Simulation summary

According to r2SCAN+rVV10, C7H5KO5S [P-1] has a G of 8.5 GPa, an elastic modulus of 22.6 GPa, a negative ratio of transverse to axial strain of 0.33, a volumetric mass density of 1.93 g cm⁻³, a bulk modulus under hydrostatic loading of 15.0 GPa and an AU of 10. Measurements on SnS2 (berndtite, P-3m1) find a bulk modulus of 29 GPa (single crystal, isothermal, linear P-V fit to 5 GPa, static compression). Measurements on SnS2 (α) find a density of 4.5 g/cm³. According to r2SCAN+rVV10, SnS2 [R-3m] has a G of 23.0 GPa, an elastic modulus of 56.7 GPa, a negative ratio of transverse to axial strain of 0.23, a volumetric mass density of 4.38 g cm⁻³, a bulk modulus under hydrostatic loading of 25.0 GPa and an AU of 5.1. According to r²SCAN, NiTa4As [I422] has a G of 133 GPa, an elastic modulus of 334 GPa, a negative ratio of transverse to axial strain of 0.26, a volumetric mass density of 14.8 g cm⁻³, a bulk modulus under hydrostatic loading of 231 GPa and an AU of 0.04. According to r2SCAN+U, Ca2CrO3(PO4) [Cm] has a G of 32.8 GPa, an elastic modulus of 87.2 GPa, a negative ratio of transverse to axial strain of 0.33, a volumetric mass density of 3.01 g cm⁻³, a bulk modulus under hydrostatic loading of 84.6 GPa and an AU of 2.1. According to r²SCAN, Ga2Hf4CN [P-3m1] has a G of 107 GPa, an elastic modulus of 262 GPa, a negative ratio of transverse to axial strain of 0.22, a volumetric mass density of 11.6 g cm⁻³, a bulk modulus under hydrostatic loading of 159 GPa and an AU of 0.13. Measurements on Ti2O3 (Pnma) find a bulk modulus of 296 GPa (powder, synchrotron X-ray diffraction in a diamond anvil cell). Measurements on Ti2O3 (R-3c) find a shear modulus of 94.5 GPa and a density of 4.468 g/cm³. Measurements on Ti2O3 (α-Al2O3 type, R-3c) find a Poisson's ratio of 0.303 (300 K, Hill average of single-crystal constants, ultrasonic pulse). At the r2SCAN+U level, Th2S3-type Ti2O3 shows a G of 137 GPa, an elastic modulus of 338 GPa, a negative ratio of transverse to axial strain of 0.23, a volumetric mass density of 5.17 g cm⁻³, a bulk modulus under hydrostatic loading of 208 GPa and an AU of 0.14. According to r²SCAN, AlRh3Ca2 [R-3m] has a G of 46.3 GPa, an elastic modulus of 122 GPa, a negative ratio of transverse to axial strain of 0.32, a volumetric mass density of 6.49 g cm⁻³, a bulk modulus under hydrostatic loading of 115 GPa and an AU of 0.50. At the r²SCAN level, MnRuRhAl [F-43m] shows a G of 123 GPa, an elastic modulus of 308 GPa, a negative ratio of transverse to axial strain of 0.25, a volumetric mass density of 8.87 g cm⁻³, a bulk modulus under hydrostatic loading of 208 GPa and an AU of 0.20.